As measured, HfN (Fm-3m) has a plasma energy of 7.3 eV (film, 295 K, Drude-Lorentz fit to published optical spectra). rocksalt hafnium mononitride ((110) plane strained biaxially by -1.2%) was studied in DFT (r2SCAN), where its density of states within about 0.2 eV of the Fermi level equals 0.294 states/eV per atom, its mean Fermi velocity equals 11.11 10⁵ m/s, its Drude plasma energy (mean over directions) equals 9.426 eV, its resistivity times mean free path, ρλ (mean over directions) equals 6.504 10⁻¹⁶ Ω m², its energy relative to the unstrained cell equals 5.956 meV/atom and its mean in-plane stress, positive in tension equals -6.875 GPa. In experiments on Ti (hexagonal, P63/mmc), the resistivity is 41.7 μΩ cm. Within DFT (PBEsol), omega-titanium is found to have a resistivity at 300 K of 50.6 μΩ cm.